When In5AlP3Sb3 (Cm, monoclinic) is calculated with HISS (remark: doubtful: the k-mesh, or the interpolation on it, may be too coarse), the theoretical width of the largest electronic gap close to E_F is 0.934 eV and the theoretical energy separation between the highest filled and lowest empty states is 0.934 eV.
When a neutral native F interstitial in CsNaPbF6 (P312, trigonal) (supercell size: 27 atoms) is calculated with DD-r2SCANH, the theoretical width of the largest electronic gap close to E_F is 8.698 eV, the theoretical energy separation between the highest filled and lowest empty states is 8.698 eV, the net μ_spin per cell is 1 μB and the largest local magnetic moment (spin contribution) is 0.538 μB.
When Hf3PtS8 (C2/m, monoclinic) is calculated with r2SCAN+D3(BJ), the theoretical width of the largest electronic gap close to E_F is 1.325 eV and the theoretical energy separation between the highest filled and lowest empty states is 1.325 eV.
When As on the Cu site in wurtzite-stannite Cu2CdSiS4 (site fraction 1/8) is calculated with DFT-HSE06, the theoretical width of the largest electronic gap close to E_F is 1.899 eV and the theoretical energy separation between the highest filled and lowest empty states is 1.899 eV. As measured, undoped Cu2CdSiS4 (orthorhombic, Pmn21) has a band gap of 2.45 eV.
We ran DFT-PBEsol on C on the N site (next to 2 Ge and 1 Hf) in HfGeN2O (Cm, monoclinic) (site fraction 1/14) (remark: doubtful: it relaxed to a cell whose proportions differ from the given one's by over 8%) and found that its theoretical width of the largest electronic gap close to E_F is 1.135 eV and its theoretical energy separation between the highest filled and lowest empty states is 1.090 eV.
We ran B3PW91 on Pb substituting for Tl (site 1 of 2) in KNaTl2Br4 (P2/m) (1 in 8) and found that its theoretical width of the largest electronic gap close to E_F is 2.033 eV, its theoretical energy separation between the highest filled and lowest empty states is 1.450 eV, its net μ_spin per cell is 1 μB and its largest local magnetic moment (spin contribution) is 0.276 μB.
When a neutral vacancy on the N sublattice (next to 2 In and 4 Sc) in ScInN2 (Pmmm, orthorhombic) (supercell size: 24 atoms) is calculated with DFT-HSE06, the theoretical width of the largest electronic gap close to E_F is 1.404 eV and the theoretical energy separation between the highest filled and lowest empty states is 0.000 eV.
We ran DFT-HSE06 on PbP2O6 (P21/c, monoclinic) and found that its theoretical width of the largest electronic gap close to E_F is 5.958 eV and its theoretical energy separation between the highest filled and lowest empty states is 5.958 eV.
When B on the Ge site in LiNbO3-type ZnGeO3 (site fraction 1/8) is calculated with DFT-HSE06, the theoretical width of the largest electronic gap close to E_F is 2.945 eV, the theoretical energy separation between the highest filled and lowest empty states is 0.466 eV, the net μ_spin per cell is 1 μB and the largest local magnetic moment (spin contribution) is 0.176 μB.
We ran TM on a neutral vacancy on the Zn sublattice in MgCdZn2O4 (Pmm2, orthorhombic) (supercell size: 32 atoms) and found that its theoretical width of the largest electronic gap close to E_F is 0.901 eV and its theoretical energy separation between the highest filled and lowest empty states is 0.000 eV.
When a neutral native Cl interstitial in TlHgInCl6 (P312, trigonal) (supercell size: 27 atoms) is calculated with PBEsol+SOC, the theoretical width of the largest electronic gap close to E_F is 1.476 eV and the theoretical energy separation between the highest filled and lowest empty states is 0.761 eV.
When Li on the Zn site (site 3 of 3) in MgZn3S3Te (Pm, monoclinic) (Li doping level: 16.7%) is calculated with B3PW91 (remark: doubtful), the theoretical width of the largest electronic gap close to E_F is 1.443 eV, the net μ_spin per cell is 0.000 μB and the largest local magnetic moment (spin contribution) is 0.000 μB.
When Ga on the Ge site in natisite-type Na2TiGeO5 (site fraction 1/4) is calculated with HISS, the theoretical width of the largest electronic gap close to E_F is 5.463 eV, the theoretical energy separation between the highest filled and lowest empty states is 0.348 eV, the net μ_spin per cell is 1 μB and the largest local magnetic moment (spin contribution) is 0.202 μB.
We ran DFT-HSE06 on P substituting for N (next to 4 Ge) in HfGe5N8 (R-3m) (1 in 16) and found that its theoretical width of the largest electronic gap close to E_F is 1.315 eV and its theoretical energy separation between the highest filled and lowest empty states is 1.315 eV.
We ran DFT-HSE06 on Cl substituting for Se (4-fold site) in CaY2Se4 (Imma) (1 in 32) (remark: doubtful: the k-mesh, or the interpolation on it, may be too coarse) and found that its theoretical width of the largest electronic gap close to E_F is 1.965 eV.
We ran N12-SX on Sc on the Nb site (3-fold site) in Ba5Nb4O15 (P-3m1, trigonal) (site fraction 1/4) and found that its theoretical width of the largest electronic gap close to E_F is 1.608 eV, its theoretical energy separation between the highest filled and lowest empty states is 0.952 eV, its net μ_spin per cell is 2 μB and its largest local magnetic moment (spin contribution) is 0.570 μB. Experimentally, undoped Ba5Nb4O15 (layered perovskite, P-3m1) has a band gap of 3.85 eV.
We ran r2SCAN+D3(BJ) on a neutral vacancy on the Mg sublattice in BaMgPF (P4/nmm, tetragonal) (supercell size: 64 atoms) and found that its theoretical width of the largest electronic gap close to E_F is 1.898 eV and its theoretical energy separation between the highest filled and lowest empty states is 0.000 eV.
We ran DFT (LDA) on Sb on the Si site (site 2 of 7) in 21R-SiC (Sb doping level: 14.3%) and found that its theoretical width of the largest electronic gap close to E_F is 0.836 eV and its theoretical energy separation between the highest filled and lowest empty states is 0.000 eV. Measurements on undoped SiC (21R, R3m) find a band gap of 2.86 eV (4.2 K, indirect, exciton gap (exciton binding energy not added)).
When Ge substituting for Ga (site 1 of 3) in Ga5AlN6 (Pmm2) (1 in 20) is calculated with DFT-HSE06, the theoretical width of the largest electronic gap close to E_F is 3.168 eV and the theoretical energy separation between the highest filled and lowest empty states is 0.000 eV.
When a neutral vacancy on the Ti sublattice in a sheet of ZrTi2Se6 (supercell size: 27 atoms) is calculated with DFT-r2SCAN, the theoretical width of the largest electronic gap close to E_F is 0.797 eV and the theoretical energy separation between the highest filled and lowest empty states is 0.797 eV.
When Rb on the Ba site (12-fold site) in Ba3SrTa2O9 (P-3m1, trigonal) (Rb doping level: 11.1%) is calculated with r2SCAN+rVV10, the theoretical width of the largest electronic gap close to E_F is 3.763 eV and the theoretical energy separation between the highest filled and lowest empty states is 0.000 eV.
When Ag2CdSiSe3Te (Cm, monoclinic) is calculated with DFT-PBEsol, the theoretical width of the largest electronic gap close to E_F is 0.241 eV and the theoretical energy separation between the highest filled and lowest empty states is 0.241 eV.
When RbK3Na2As2 (P3m1, trigonal) is calculated with DSH, the theoretical width of the largest electronic gap close to E_F is 1.152 eV and the theoretical energy separation between the highest filled and lowest empty states is 1.152 eV.
We ran DD-RSH-CAM on In on the Al site in Sr2AlNbO6 (Fm-3m, cubic) (site fraction 1/4) and found that its theoretical width of the largest electronic gap close to E_F is 5.925 eV and its theoretical energy separation between the highest filled and lowest empty states is 5.925 eV.
When Sb4O5Cl2 (P21/c, monoclinic) is calculated with r2SCAN-L, the theoretical width of the largest electronic gap close to E_F is 2.915 eV and the theoretical energy separation between the highest filled and lowest empty states is 2.915 eV. As measured, it has a band gap of 3.36 eV (monoclinic, powder, UV-vis diffuse reflectance).
When Sr on the Y site in hexagonal YH3O3 (site fraction 1/4) is calculated with B3LYP (remark: doubtful: the moment doesn't fit the electron count, so bands are partly filled on this k-mesh), the theoretical width of the largest electronic gap close to E_F is 5.126 eV, the theoretical energy separation between the highest filled and lowest empty states is 0.000 eV, the net μ_spin per cell is 0.750 μB and the largest local magnetic moment (spin contribution) is 0.046 μB.
When a neutral vacancy on the Si sublattice in ZnSiO3 (Pnma, orthorhombic) (supercell size: 40 atoms) is calculated with WC (remark: doubtful: the moment doesn't fit the electron count, so bands are partly filled on this k-mesh), the theoretical width of the largest electronic gap close to E_F is 4.269 eV and the theoretical energy separation between the highest filled and lowest empty states is 0.000 eV.
When S on the O site (4-fold site) in perovskite YTiO3 (site fraction 1/24) is calculated with HSE12s (remark: doubtful), the theoretical width of the largest electronic gap close to E_F is 2.817 eV. Experiment gives undoped YTiO3 (Pnma) a band gap of 1.0 eV (Mott gap, approximate).
When Bi2O2Se (I4/mmm, tetragonal) is calculated with DFT-HSE06, the theoretical width of the largest electronic gap close to E_F is 1.138 eV and the theoretical energy separation between the highest filled and lowest empty states is 1.138 eV.
We ran DFT-HSE06 on Lu on the Sc site in CsSc2F7 (Cmmm, orthorhombic) (site fraction 1/8) and found that its theoretical width of the largest electronic gap close to E_F is 7.961 eV and its theoretical energy separation between the highest filled and lowest empty states is 7.961 eV.
We ran DFT-HSE06 on Ti on the In site in InAl4P2As3 (I-4m2, tetragonal) (site fraction 1/5) and found that its theoretical width of the largest electronic gap close to E_F is 1.945 eV, its theoretical energy separation between the highest filled and lowest empty states is 1.945 eV, its net μ_spin per cell is 1 μB and its largest local magnetic moment (spin contribution) is 0.892 μB.
When Ag on the Sn site in Sn2TiO4 (P42/mbc, tetragonal) (site fraction 1/8) is calculated with DFT-HSE06, the theoretical width of the largest electronic gap close to E_F is 1.584 eV and the theoretical energy separation between the highest filled and lowest empty states is 0.000 eV. In the lab, undoped Sn2TiO4 (P42/mbc) shows a band gap of 1.5 eV (powder, surface photovoltage spectroscopy).